Computed values

As4AlGaN3P3 in P3m1 by PET-OMat-S (machine-learned potential) (remark: doubtful: it relaxed to a cell whose proportions differ from the given one's by over 8%) => cell volume per atom 20.8 Å^3/atom
RhGe in Pm-3m, No. 221 by SCAN => cell volume per atom 14.0 Å^3/atom [lab value: RhGe (Pnma): volume 15.01 Å³/atom (diffraction)]
willemite-II Si3N4 in I-43d, -0.5% biaxial strain in the (111) plane by SevenNet-l3i5+D3(BJ) (machine-learned potential) => cell volume per atom 9.5 Å^3/atom [lab value: unstrained Si3N4 (P63/m): volume 10.39 Å³/atom (200 K, diffraction)]
CuO in P42/mmc, No. 131 by MACE-MPA-0 (machine-learned potential) => cell volume per atom 11.2 Å^3/atom [lab value: CuO (C2/c): volume 10.11 Å³/atom (diffraction)]